* GaAl3N4 (R3m), at 12 GPa: evGW0@PBEsol calculated smallest direct gap 5.207 eV; vs observed: Al0.75Ga0.25N (alloy, wurtzite, P63mc): band gap = 5.25 eV (film, 300 K, deep-UV photoluminescence)
* V4Ge3Sn (R3m): DFT-HSE06 calculated energy band gap 0.00 eV